DFT results

- cubic RbZnF₃: HSEsol calculated E_g 6.10 eV
- ordered PbHf₀.₅Ti₀.₅O₃ in Pmm2, (001) biaxial strain, ε = +1%: HSE06 hybrid DFT calculated E_g 3.63 eV
- GaGe2SbS5, sheet, on the lattice of ScGe2SbS5: HSE06 hybrid DFT calculated E_g 1.08 eV
- ordered Hf₀.₅Ti₀.₅O₂ in P3̄m1, same cell size and shape as HfSiO₄: HSEsol calculated E_g 5.82 eV; vs observed: Hf0.5Ti0.5O2 (orthorhombic, Pbcn): optical gap 3.42 eV (film, annealed, indirect allowed transition, XPS Hf:Ti 0.38:0.62, optical absorption)
- ordered BaZr₀.₅Ti₀.₅O₃ in Fm3̄m, ε = -1.5% along [110], all other strain components zero: DFT-LDA calculated E_g 2.36 eV; vs observed: unstrained BaZr0.5Ti0.5O3 (alloy, Pm-3m): band gap 3.3 eV (diffuse reflectance)
- V3Ti3Al2C4 in P3m1, +0.75% shear strain between [0001] and [1-100]: DFT (PBE) calculated E_g 0.00 eV
- beta-MnB, (001) biaxial strain, ε = +4.5%: LDA (VWN) calculated E_g 0.00 eV; vs observed: unstrained MnB (Pnma): band gap 0 eV (a metal, no gap)
- ordered Mo₀.₂₅W₀.₇₅Se₁.₅Te₀.₅, 2D sheet, uniaxial ΔL/L_0 = +1% along the in-plane direction orthogonal to a shortest lattice vector: HSE06@PBE calculated E_g 1.84 eV
- Al2PSb in P-4m2: B3PW91 calculated E_g 1.67 eV
- B₂AsSb in P3m1, (0001) biaxial strain, ε = -0.8%: HSE06@PBE calculated E_g 1.17 eV
- ordered Hf₀.₇₅Ti₀.₂₅O₂ in P4̄m2: GW (G0W0@PBE) calculated E_g 3.93 eV
- 3R-MoS2 in R3m, -2% biaxial strain in the (0001) plane: GW (G0W0@PBE) calculated E_g 1.28 eV
- PbSnO₃ in Amm2: DFT (PBE) calculated E_g 0.85 eV; vs observed: PbSnO3 (Fd-3m): band gap 2.8 eV (powder, UV-vis diffuse reflectance)
- MgGeO₂I₂ in Pmm2: r²SCAN+rVV10 calculated E_g 0.00 eV
- Ge2SbAsTe5 in P3m1: HSEsol (remark: doubtful: the step to a band edge, which was taken from another method's bands, may not hold here) calculated E_g 0.36 eV
- GaB₂P₃ in Cmc2₁, +2.4% biaxial strain in (100), no Poisson relaxation: HSE06@PBE calculated E_g 0.85 eV